Calculated properties

According to PBEsol, thallium lead sulfide (TlPb7S8) [Fm-3m] has an average volume per atom of 25.5 Å³ per atom.
At the PBEsol, at 300 K with vibrations level, Zr2CS MAX phase [P63/mmc] shows a PBEsol volume at 300 K including vibrational effects of 15.15 Å³ per atom. Experimentally, Zr2CS (P63/mmc) has a volume of 15.12 Å³/atom (diffraction).
At the time-dependent r2SCAN level, Ti2CH2 [P-3m1] shows a main peak position of the TDDFT energy-loss function of 22.4 eV.
According to r2SCAN+rVV10, HgAsO3 [P6_3/mcm] has an enthalpy of formation of -1.09 eV atom⁻¹.